With DFT-PBEsol, we obtain for NaCl-type rubidium bromide a formation energy of -1.74 eV per atom. As measured, it has a formation enthalpy of -389.2 kJ/mol (298 K, thermochemical table).

With DFT-PBEsol, we obtain for Ag3CuS2 (I41/amd) a formation energy of -0.04 eV per atom.

With HSE06+D3, we obtain for klockmannite copper(II) selenide a formation energy of -0.14 eV per atom. In the lab, CuSe (P63/mmc) shows a formation enthalpy of -39.6 kJ/mol, or -0.205 eV per atom (at 298 K, by calorimetry).

With DFT-PBE, we obtain for KEuPSe4 (P21/m) a formation energy of -0.99 eV per atom.

Calculations on rock-salt yttrium nitride (Fm-3m, no. 225) with HSEsol yield a formation energy of -1.94 eV per atom. Measurements on YN (Fm-3m) find a formation enthalpy of -71.5 kcal/mol (fcc, 298 K).

With r2SCAN+rVV10, we obtain for LiOH (P4/nmm) a formation energy of -1.66 eV per atom. In the lab, LiOH (P4/nmm) shows a formation enthalpy of -484.9 kJ/mol, or -1.675 eV/atom (tetragonal, 298 K).

Calculations on skutterudite iridium triarsenide with vdW-DF2 yield a formation energy of -0.27 eV per atom.

With B3LYP, we obtain for Li2GeO3 (lithium metagermanate) (Cmc21, no. 36) a formation energy of -2.16 eV per atom.